DFT results

r2SCAN run on Ba2ZnWO6 [I4/mmm], on the lattice of Sr2ZnWO6 (remark: without LO-TO splitting) finished: highest-frequency Γ mode without LO–TO splitting = 879 1/cm; vs expt.: unstrained Ba2ZnWO6 (Fm-3m): highest zone-centre phonon 822 cm⁻¹ (powder, Raman)